{"formula": "D022 niobium trialuminide", "sg": "I4/mmm", "xc": "DFT-HSE06", "calculated band-gap energy [eV]": 0.00, "experiment": "NbAl3 (phase not stated): band gap = 0 eV (metallic, no gap)"}
{"formula": "monoclinic YCuSnSe2S", "sg": "Cc", "case": "-1.2% equibiaxial strain in (100)", "xc": "r2SCAN+rVV10", "energy difference ΔE with respect to the unstrained lattice [meV atom⁻¹]": 2.135, "average in-plane stress (tensile positive) [GPa]": -1.245}
{"formula": "cubic ruthenium monosilicide", "sg": "F-43m", "xc": "DFT-PBEsol", "E_form [eV per atom]": 0.36, "experiment": "RuSi (phase not stated): formation enthalpy = -67 kJ/mol, or -0.347 eV/atom (298 K)"}
{"formula": "KIrSe2", "sg": "P-3m1", "xc": "DFT-r2SCAN", "V/N [A^3/atom]": 23.2}
{"formula": "rhombohedral In3GaN3Sb", "sg": "R3m", "xc": "DFT-r2SCAN", "remark": "without LO-TO splitting", "highest-frequency Γ mode without LO–TO splitting [cm-1]": 617}
{"formula": "monoclinic Sn2Pt2S7Te", "sg": "Cm", "xc": "DFT-PBEsol", "remark": "doubtful", "average electronic part of the relative permittivity": 10.23, "n_avg (long-wavelength limit, mean over directions)": 3.199}
{"formula": "GaSbO4", "sg": "C2/m", "case": "on the lattice of ScSbO4", "xc": "r2SCANh+SOC", "calculated band-gap energy [eV]": 2.02}
{"formula": "trigonal CdZn7S5Se3", "sg": "P3m1", "xc": "DFT-r2SCAN", "electron effective mass [mₑ]": 0.17}
{"formula": "trigonal MgCdHg4Te6", "sg": "P3m1", "case": "+1.5% equibiaxial strain in (0001)", "xc": "DFT-r2SCAN", "energy difference ΔE with respect to the unstrained lattice [meV atom⁻¹]": 3.453, "average in-plane stress (tensile positive) [GPa]": 0.974}
{"formula": "tetragonal Sc2RuIn", "sg": "P4/mmm", "case": "under 1.5 GPa pressure", "xc": "MS-B86bl", "calculated band-gap energy [eV]": 0.00}
{"formula": "tetragonal FeAg2Cu", "sg": "P4/mmm", "xc": "DFT-PBEsol", "frequency of the lowest Γ-point optical mode (negative values denote imaginary frequencies) [cm-1]": 91.00}
{"formula": "trigonal Zr3S2Se4", "sg": "P-3m1", "xc": "PET-MAD-S 1.6+D3(BJ) (machine-learned potential)", "V/N [A^3/atom]": 24.5}
{"formula": "trigonal YSc3In2N6", "sg": "P3m1", "xc": "DFT-HSE06", "E_form [eV per atom]": -1.23}
{"formula": "rhombohedral Hg5S2Se3", "sg": "R3m", "xc": "optB88-vdW", "remark": "doubtful: it includes the strain energy of another functional's geometry", "E_form [eV per atom]": -0.13}
{"formula": "TaVO5", "sg": "P-1", "xc": "vdW-DF-C09", "E_form [eV per atom]": -2.81}
{"formula": "tetragonal Ir3PtAl4", "sg": "P4/mmm", "xc": "DFT-PBEsol", "E_form [eV per atom]": -0.93}
{"formula": "tetragonal FeCo2Al4", "sg": "I4/mmm", "xc": "optB88-vdW", "E_form [eV per atom]": -0.48}
{"formula": "RbLi2Sb", "sg": "R-3m", "xc": "AM05", "V/N [A^3/atom]": 30.1}
{"formula": "BeZn3S4", "sg": "P-43m", "case": "-0.8% uniaxial strain along [001]", "xc": "DFT (LDA)", "V/N [A^3/atom]": 17.3}
{"formula": "monoclinic Ge2TeSe", "sg": "Pm", "xc": "DFT-PBEsol", "V/N [A^3/atom]": 24.5}
{"formula": "orthorhombic In2Ga4AlP7", "sg": "Imm2", "case": "-2% [100] uniaxial strain", "xc": "DFT-r2SCAN", "εs": 11.5}
{"formula": "Pb6GeSn5", "sg": "P3m1", "xc": "DFT-r2SCAN", "V/N [A^3/atom]": 37.4}
{"formula": "M'-yttrium tantalate", "xc": "PET-MAD-S 1.6 (machine-learned potential)", "V/N [A^3/atom]": 12.3, "experiment": "volume = 12.22 Å³/atom (diffraction)"}
{"formula": "tetragonal Pd8Te", "sg": "I4/mmm", "case": "+2% [001] uniaxial strain", "xc": "DFT (LDA)", "N(E) within ~0.2 eV of EF [states/eV per atom]": 1.058}